Within TPSS, AlB₄N₅ (space group I-4m2, no. 119) (-1.5% biaxial strain in the (001) plane) is found to have an energy relative to the unstrained cell of 7.238 meV/atom and a mean in-plane stress, positive in tension of -11.25 GPa.

Within DFT-PBEsol, NbWCuAl₃ (space group R3m, no. 160) is found to have a theoretical band gap of 0.00 eV.

Within TM, Ba6In2ON (space group Fm-3m) is found to have a formation energy of -0.86 eV per atom.

Within DFT-HSE06, Pb2CdSSe2 (space group I4mm) is found to have a theoretical smallest direct gap of 1.329 eV.

Sc₂InY₃N₆ (space group P-3m1, no. 164) was studied in DFT-PBEsol (remark: doubtful), where its static dielectric constant equals 63.0.

La₃P₂Se (space group C2/m, no. 12) was studied in DFT-HSE06, where its density of states within about 0.4 eV of the Fermi level equals 0.271 states/eV per atom and its highest zone-centre vibration of the computed cell equals 269.8 cm⁻¹.

WMoS4 (space group P-6m2) (-1% uniaxial strain along [11-20]) was studied in r2SCAN+rVV10, where its theoretical smallest direct gap equals 1.652 eV. Experimentally, unstrained Mo0.5W0.5S2 (alloy, P63/mmc) has a smallest direct gap of 1.86 eV (300 K, A exciton transition energy, exciton binding not added).

In3Ga2Al2P7 (space group R3m) was studied in DFT-PBEsol, where its hole mass (harmonic mean over directions) equals 0.223 m_e, its shear modulus (Hill average) equals 40.00 GPa, its Young's modulus (Hill average) equals 102.1 GPa, its elastic constant C11 equals 135.6 GPa and its elastic constant C12 equals 48.56 GPa.

La₂NiAg (space group P4/mmm, no. 123) was studied in DFT-PBEsol, where its bulk modulus equals 63 GPa.

Within DFT-r2SCAN, Ag₂Zn₂AlGaSe₆ (space group P1, no. 1) (remark: without LO-TO splitting) is found to have a highest zone-center phonon frequency of 379 cm⁻¹.

RbIrSe₂ (space group R3m, no. 160) was studied in DFT-PBEsol, where its formation energy equals -0.61 eV per atom.

KNaLiAs (space group R3m, no. 160) was studied in PET-OMat-S (machine-learned potential), where its volume equals 28.8 Å³ per atom.

BaCaAg₂As₂ (space group P-3m1, no. 164) (+1% biaxial strain in the (11-20) plane) was studied in DFT-PBEsol, where its lowest optical phonon at the zone centre (negative if imaginary) equals 32.01 cm⁻¹.

Hf₄TaW₃Si₄ (space group I-42m, no. 121) was studied in DFT-r2SCAN (remark: without LO-TO splitting), where its highest zone-center phonon frequency equals 376 cm⁻¹.

Mg₂ZrZn₆ (space group P6/mmm, no. 191) was studied in SevenNet-l3i5 (machine-learned potential), where its bulk modulus equals 67 GPa.

Within DFT (LDA), HfTaNiSi3 (space group Amm2) is found to have a density of states within about 0.2 eV of the Fermi level of 0.478 states/eV per atom.

Within MACE-MPA-0 (machine-learned potential), cubic inverse perovskite Ca₃GeO is found to have a volume of 21.9 Å³ per atom. When it is measured, the volume is 21.14 Å³/atom (diffraction).

BaSrGe₂O₆ (space group Fm-3m, no. 225) was studied in rigid-ion Morse (force field), where its volume equals 11.6 Å³ per atom.

TaMoIr₂ (space group Pmmm, no. 47) was studied in MS2, where its theoretical band gap equals 0.00 eV.

Within r2SCAN0, Sr₂HgO₃ (space group R-3m, no. 166) (on the lattice of Ba2HgO3) is found to have a theoretical smallest direct gap of 4.308 eV.

Within DFT-PBEsol, NaLaS₂ (space group R-3m, no. 166) is found to have a lowest optical phonon at the zone centre (negative if imaginary) of 112.7 cm⁻¹.

Within DFT-r2SCAN, Ta2SiGe3 (space group Cm) is found to have a mean distance from the Ta site to its 10 nearest neighbours of 2.756 Å.

Within DFT-PBEsol, TiSi₂C₃ (space group I-4m2, no. 119) (remark: doubtful) is found to have a mean electron effective mass of 0.30 electron masses.

Within DFT-HSE06, RhAl3 (space group C2/c) is found to have a density of states within about 0.2 eV of the Fermi level of 0.238 states/eV per atom.